rhombohedral Ga₄AlP₅ in R3m, #160 / PBEsol / cell volume per atom: 20.2 Å³/atom
In4AlAs5 in R3m / PBE / cell volume per atom: 28.4 Å³/atom
cubic AlGa₃As₄ in Pm3̄m, #221 / PBEsol / cell volume per atom: 18.5 Å³/atom
Pt6Li6Zn2SnGe in Fmm2 / PET-OMat-S (machine-learned potential) / cell volume per atom: 14.9 Å³/atom
C14 Laves phase NbFe2 in P63/mmc / MEAM (force field) / cell volume per atom: 13.6 Å³/atom
B2 RuAl in Pm-3m / PW91 / cell volume per atom: 13.6 Å³/atom; vs measured: volume 13.39 Å³/atom (diffraction)
CdInAlO4 in R3m / PBEsol / cell volume per atom: 12.3 Å³/atom
orthorhombic InGaPAs in I2₁2₁2₁, #24 / PBEsol / cell volume per atom: 23.9 Å³/atom
PdPt3Ge2Si2 in Cc / PBE / cell volume per atom: 16.1 Å³/atom
hexagonal Ga₂TeS in P6̄m2, #187 / PET-OMat-S+D3(BJ) (machine-learned potential) / cell volume per atom: 25.7 Å³/atom
orthorhombic HfO₂ in Pbca, #61 / PBE / cell volume per atom: 11.7 Å³/atom; vs measured: volume 11.04 Å³/atom (diffraction)
monoclinic Hg₄Zn₂Se₃Te₃ in Pm, #6 / PBEsol / cell volume per atom: 29.4 Å³/atom
Al5GaNP2As3 in Cm / r²SCAN / cell volume per atom: 19.8 Å³/atom
monoclinic AlInGa₂P₃As in Pm, #6 / r²SCAN / cell volume per atom: 22.4 Å³/atom
orthorhombic W₂Re in Fmmm, #69 / EAM (force field) / cell volume per atom: 14.9 Å³/atom
tetragonal Nb₅Te₄ in I4/m, #87 / PET-MAD-S 1.6 (machine-learned potential) / cell volume per atom: 22.3 Å³/atom; vs measured: volume 21.63 Å³/atom (diffraction)
cubic GaP / SCAN / cell volume per atom: 20.5 Å³/atom; vs measured: volume 20.24 Å³/atom (diffraction)
trigonal NbSi₃C₄ in P3m1, #156 / GFN1-xTB (tight binding) / cell volume per atom: 11.9 Å³/atom
CsRbNa2H4O4 in Cm / PBE+D4 / cell volume per atom: 17.7 Å³/atom
Hf4Ti2SiGeO16 in Pmmm / MACE-MPA-0 (machine-learned potential) / cell volume per atom: 11.2 Å³/atom
rhombohedral Ba₂N in R3̄m, #166 / PET-OMat-S (machine-learned potential) / cell volume per atom: 35.8 Å³/atom; vs measured: volume 35.03 Å³/atom (293 K, diffraction)
CoNiSi in Pnma / SevenNet-l3i5 (machine-learned potential) / cell volume per atom: 10.7 Å³/atom
ZrN in P63/mmc / PBEsol / cell volume per atom: 12.3 Å³/atom; vs measured: ZrN (Fm-3m): volume 11.99 Å³/atom (diffraction)
monoclinic Cu₂ZnTiSe₄ in C2, #5 / PET-MAD-S 1.6 (machine-learned potential) / cell volume per atom: 22.0 Å³/atom